Simulation summary

1. CoTiO3 (R-3): GGA-PBE largest local magnetic moment (spin contribution) 2.446 Bohr magnetons [expt.: ordered moment = 3.08 μB (for Co, at 1.5 K, by neutron diffraction, on a powder)]
2. MnBi2Te4 (R-3m): optB88-vdW largest local magnetic moment (spin contribution) 4.281 Bohr magnetons [expt.: ordered moment = 4.04 μB (for Mn, 10 K, neutron powder diffraction)]
3. Na3MnCPO7 (P21/m): optB86b-vdW largest local magnetic moment (spin contribution) 4.481 Bohr magnetons
4. ordered Cs0.5Rb0.5O (Imm2), neutral Rb vacancy, 32 atoms/cell: RPBE largest local magnetic moment (spin contribution) 0.097 Bohr magnetons